cubic niobium-three-tin, Bi(Sn), 1-in-8 replacement by LDA (remark: doubtful) => mean density of states in a window of roughly ±0.4 eV centred on E_F 1.013 states/eV per atom
geversite (platinum diantimonide), Pt(Sb)⁰, cell size N_atoms = 24 by r²SCAN => mean density of states in a window of roughly ±0.4 eV centred on E_F 0.222 states/eV per atom
tetragonal ZnMg₄O₅ (space group I4/mmm) by PBEsol => orientationally averaged effective hole mass (harmonic average) 0.828 m0, Voigt–Reuss–Hill shear modulus 113.5 GPa, E_VRH 277.3 GPa, elastic stiffness coefficient c11 328.3 GPa, elastic stiffness coefficient c12 63.86 GPa
orthorhombic GeSi₃O₈ (space group Cmmm), Ge(Si)⁰ (site 2 of 2), 24 atoms per supercell, pure elements as reference by r²SCAN (remark: doubtful: it includes the strain energy of another functional's geometry) => E_form 3.12 eV
triclinic SnGe₄Si₇ (space group P1), As(Ge) (site 1 of 4), 1-in-8 replacement by PBE (remark: doubtful) => ΔE_sub 0.13 eV
tetragonal Si₃C₂Ge (space group I4̄m2), (100) slab, 8.1 Å thick layer by PBEsol => mean density of states in a window of roughly ±0.2 eV centred on E_F 0.189 states/eV per atom
rhombohedral GaSc₃N₄ (space group R3̄m), Co(Ga), 1-in-4 replacement by MACE-MPA-0 (machine-learned potential) => ΔE_sub 1.50 eV
Si2GeO6 (space group C2) by r²SCAN (remark: doubtful: it includes the strain energy of another functional's geometry) => energy of mixing ΔE_mix (reference states: SiO₂ and GeO₂, both in space group P3221) 10.45 meV/atom
VTiTe₄, Bi(Te) (next to 1 Ti and 2 V) in a sheet, 1-in-24 replacement by PET-OMat-S (machine-learned potential) => ΔE_sub 1.19 eV
PtTe2 (space group P-3m1), Se substituting for Te, 1 in 18 by PBE+D3(BJ) => mean density of states in a window of roughly ±0.4 eV centred on E_F 0.378 states/eV per atom
rhombohedral elemental bismuth (space group R3̄m), (101̄1) slab, 18.9 Å thick layer by optB86b-vdW => work function 4.45 eV [observed: Bi (A7, R-3m): work function 4.28 eV (thermionic)]
tetragonal dimanganese boride (space group I4/mcm) by PBE (remark: doubtful) => calculated VBM–CBM gap 0.00 eV [observed: Mn2B (phase not stated): band gap 0 eV (a metal, no gap)]
cubic Hg₄Te₃Se (space group P4̄3m) by Stillinger-Weber (force field) => transverse elastic wave velocity in the polycrystal 1.368 km/s, Θ_D (elastic) 143.8 K
tellurite (tellurium(IV) oxide), atomically thin sheet, 1 monolayer by revPBE+D3(BJ) (remark: doubtful: it includes the strain energy of another functional's geometry) => ΔE_f -0.80 eV/atom
orthorhombic Mo₂WNb (space group Cmm2) by PET-MAD-S 1.6 (machine-learned potential) => V/N 16.3 Å³ per atom
rocksalt hafnium(III) nitride by r²SCAN => mass per unit volume 13.93 g/cc, mean interatomic distance between hafnium and its 6 nearest neighbouring atoms 2.256 Å [observed: density 13.9 g/cm³ (cubic)]
In4Ga4As6SbP (space group Pm) by HSEsol (remark: doubtful: the step to a band edge, which was taken from another method's bands, may not hold here) => calculated VBM–CBM gap 0.00 eV
trigonal Cs₃SbAsI₉ (space group P3m1) by PET-OMat-S (machine-learned potential) => ΔE_f -1.00 eV/atom
1T-titanium(IV) selenide by LDA (remark: doubtful: it includes the strain energy of another functional's geometry) => ΔE_f -1.14 eV/atom
3R-tungsten(IV) sulfide (space group R3m), atomically thin sheet, 2L by r2SCAN+rVV10 (remark: doubtful) => E_vac − E_VBM 5.39 eV [observed: WS2 (R3m): ionisation energy 5.74 eV (film, 1 layer)]
CoFe (space group P-6m2) by PBEsol (remark: not the ground state) => magnetization M 2.07 μ_B/atom [observed: CoFe (phase not stated): saturation moment per atom 2.4 μB (293 K)]
tetragonal pentamolybdenum trisilicide (space group I4/mcm) by r²SCAN => mean density of states in a window of roughly ±0.4 eV centred on E_F 0.589 states/eV per atom
orthorhombic Co₉Ta₂Ti (space group Cmmm) by PET-OMat-S (machine-learned potential) => V/N 11.8 Å³ per atom
AgBiPI (space group R3m), (11-20) surface, 8.1 Å film by r²SCAN (remark: doubtful: it includes the strain energy of another functional's geometry) => surface energy per unit area 0.15 J/m^2